DFT results

thortveitite-type Mn2O7P2, -0.5% equibiaxial strain in (100) by DFT (LDA) -> a 6.574 Å, unit-cell edge length b 8.401 Å, lattice parameter c 4.491 Å, density 3.890 g/cc, average distance from each atom to its closest neighbor 1.635 Å, shortest center-to-vertex distance in the Mn coordination polyhedron 2.079 Å; vs experiment: Mn2O7P2 (C2/m): a = 6.62, b = 8.578, c = 4.538 Å (powder, 296 K, X-ray diffraction, on the paper's own axes); unstrained Mn2O7P2 (monoclinic, C2/m): density 3.71 g/cm³ (298 K)
cubic NiSbSc [F-43m], same cell size and shape as ScPtSb by DFT (LDA) -> calculated min. direct gap 0.970 eV
antifluorite Mg2Sn [Fm-3m], +4.5% shear strain between [001] and [110] by optB88-vdW (remark: doubtful: differences from other cells or methods may come from unequal k-meshes, smearings or other settings) -> minimum optical phonon frequency ω_min at the Γ point (imaginary modes negative) 173.1 cm^-1
orthorhombic Al8CaY [Cmmm] by PET-OMat-S (machine-learned potential) -> compression modulus 62 GPa
tetragonal In2N5Sc3 [I4/mmm] by DFT-PBE -> hole effective mass (harmonic mean over directions) 0.544 mₑ, Voigt–Reuss–Hill shear modulus 117.6 GPa, VRH Young's modulus 289.9 GPa, elastic modulus C11 366.1 GPa, elastic modulus C12 67.26 GPa
tetragonal Ba2NbO6Sc [P4/mmm], -1% equibiaxial strain in (001) by PET-OMat-S (machine-learned potential) -> atomic volume 14.3 Å^3/atom
rhombohedral Mn2O6TiZr [R3], -0.75% equibiaxial strain in (0001) by revPBE -> largest on-site spin moment 4.194 μ_B
orthorhombic Mg3O4Zn [Cmmm] by AM05 -> atomic volume 9.6 Å^3/atom
B3 MgTe by GW (G0W0@PBEsol) -> calculated E_gap 3.50 eV; vs experiment: band gap 3.5 eV (quoted in the Experimental column of Table 1)
Heusler MnNi2Si by DFT-PBE -> atomic volume 11.6 Å^3/atom
cubic GeO4Ti2 [Fd-3m] by SevenNet-l3i5 (machine-learned potential) -> atomic volume 12.3 Å^3/atom
wurtzite GaP [P6_3mc], +1% equibiaxial strain in (0001) by DFT-PBE -> minimum optical phonon frequency ω_min at the Γ point (imaginary modes negative) 77.48 cm^-1
rhombohedral Ni3RuSn4 [R3] by DFT (r2SCAN) (remark: doubtful: it includes the strain energy of another functional's geometry) -> formation energy per atom -0.04 eV per atom
orthorhombic Hg5S2Se2Te [Imm2] by SevenNet-l3i5 (machine-learned potential) -> formation energy per atom -0.16 eV per atom
orthorhombic CdHg4STe4 [Imm2] by MACE-MPA-0+D3(BJ) (machine-learned potential) -> compression modulus 40 GPa
tetragonal PbTiO3 [P4mm] by PBE0 -> calculated E_gap 3.60 eV
tetragonal N2NbZr [P4/mmm] by DFT-PBEsol -> atomic volume 11.1 Å^3/atom
rhombohedral MoSeTe [R3m], strained +6.75% in shear between [1-100] and [11-20] by vdW-DF2 (remark: without LO-TO splitting) -> highest Γ-point phonon frequency 279 cm^-1
Ta2V2CN3 [C2/m], on the lattice of Ta2Nb2CN3 by DFT-PBEsol -> average distance from each atom to its closest neighbor 2.159 Å, mean V-site bond distance (CN = 6) 2.187 Å
tetragonal Mn3NNi [P-4m2], +1.2% equibiaxial strain in (001) by DFT-PBEsol -> magnetic moment per atom 0.00 μB/atom
orthorhombic B2CoFePd2 [Fmm2] by DFT-PBEsol -> calculated E_gap 0.00 eV
trigonal AlBNP [P3m1], -2% equibiaxial strain in (0001) by DFT-PBEsol (remark: doubtful) -> static dielectric constant 10.2
trigonal NbP2Ta [P3m1] by PET-OMat-S (machine-learned potential) -> minimum optical phonon frequency ω_min at the Γ point (imaginary modes negative) -70.07 cm^-1
CaF2 [Fm-3m], +1% biaxial strain in the (001) plane, other dimensions held by DFT-PBE -> average distance from each atom to its closest neighbor 2.404 Å, shortest center-to-vertex distance in the Ca coordination polyhedron 2.404 Å, maximum first-shell bond length around calcium 2.404 Å
orthorhombic O6Sr2TiZr [Amm2], under 2 GPa pressure by rigid-ion Morse (force field) (remark: doubtful) -> atomic volume 13.2 Å^3/atom
4H-CSi [P6_3mc], -0.8% axial strain in the [0001] direction by Tersoff (force field) (remark: without LO-TO splitting) -> highest Γ-point phonon frequency 989 cm^-1; vs experiment: unstrained CSi (3-layer polytype, F-43m): highest zone-centre phonon 795 cm⁻¹ (Raman)
wurtzite SeZn [P6_3mc] by SevenNet-0 (machine-learned potential) -> compression modulus 58 GPa; vs experiment: SeZn (cubic ZnS type, F-43m): bulk modulus 60 GPa (mean cation polyhedral modulus, equals crystal's by symmetry)
Ta2NbN3 [Cm], -0.8% biaxial strain in the (001) plane by DFT-PBE -> DOS within ~0.2 eV of EF 0.048 states/eV per atom, E(ε) − E(0) 3.226 meV/atom, average in-plane stress (σxx + σyy)/2 (tensile > 0) -5.785 GPa
orthorhombic Cl4CuRb2 [Cmce], +1% equibiaxial strain in (001) by DFT-PBEsol -> maximum first-shell bond length around rubidium 3.537 Å, εzz (z normal to the (001) plane) -0.625 %
Li2TeO3 [C2/c], -1.2% biaxial strain in the (001) plane by HSE06@PBE -> calculated E_gap 4.59 eV
monoclinic C3Si5 [Pm], -1% axial strain in the [100] direction by DFT-PBEsol -> atomic volume 12.5 Å^3/atom
trigonal C2GaV [P3m1], -1% equibiaxial strain in (0001) by DFT-PBE -> atomic volume 12.4 Å^3/atom